Calculated properties

Within r2SCAN+rVV10, CsHgScCl₆ (P312) is found to have a volume of 33.2 Å³/atom.

Within r2SCAN, Sc₂Ni₂Si₃ (Cmcm) is found to have a volume of 14.6 Å³/atom.

Within r2SCAN, ScNbSnC (P6₃mc) is found to have a volume of 16.6 Å³/atom.

Ir₃Te₂Se₄ (C2/m) was studied in r2SCAN, where its volume equals 20.8 Å³/atom.

Within r2SCAN+rVV10, Ag₂CoV₂Te₆ (C2/m) is found to have a volume of 25.9 Å³/atom.

Ba₅AcS₆ (C2/m) was studied in r2SCAN+rVV10, where its volume equals 31.6 Å³/atom.

Cu₆GeSi (P4/mmm) was studied in r2SCAN, where its volume equals 12.0 Å³/atom.

Within r2SCAN, Pt3AgB (P-6m2) is found to have a volume of 14.6 Å³/atom.

Within r2SCAN, AgBiMoO5 (C2/c) is found to have a volume of 18.8 Å³/atom.

SrPt₂ZnSi₂ (P-3m1) was studied in r2SCAN, where its volume equals 18.6 Å³/atom.

Within r2SCAN, TaNiRu (Cm) is found to have a volume of 14.0 Å³/atom.

NaCaB₅O₉ (P2₁/c) was studied in r2SCAN, where its volume equals 10.3 Å³/atom.

Within r2SCAN, KBa₂F₆ (Immm) is found to have a volume of 19.8 Å³/atom.

Within r2SCAN+rVV10, Cs₃PmEr₂S₆ (C2/m) is found to have a volume of 28.8 Å³/atom.

TiVC (I-42d) was studied in r2SCAN, where its volume equals 12.0 Å³/atom.

Hf₃CoC (Cmcm) was studied in r2SCAN, where its volume equals 16.0 Å³/atom.

Within r2SCAN, NbV₂Sn (P4/mmm) is found to have a volume of 16.6 Å³/atom.

Measurements on C2H8AsNO6 (P21/c) find a volume of 9.17 Å³/atom (293 K, diffraction). Within r2SCAN+rVV10, C₂H₈AsNO₆ (P2₁/c) is found to have a volume of 8.8 Å³/atom.

Within r2SCAN, Ba₂CaAu₂ (P4/mbm) is found to have a volume of 34.4 Å³/atom.

Within r2SCAN+rVV10, La₂AsTe (R-3m) is found to have a volume of 31.5 Å³/atom.

La₂PdPt (P2₁/m) was studied in r2SCAN, where its volume equals 25.4 Å³/atom.

Within r2SCAN+rVV10, NaLiNpBr6 (P-31c) is found to have a volume of 29.9 Å³/atom.

Within r2SCAN+rVV10, C15H11NO2 (P-1) is found to have a volume of 9.4 Å³/atom.

Within r2SCAN, Sc₄C₂TeSe (P-6m2) is found to have a volume of 17.3 Å³/atom.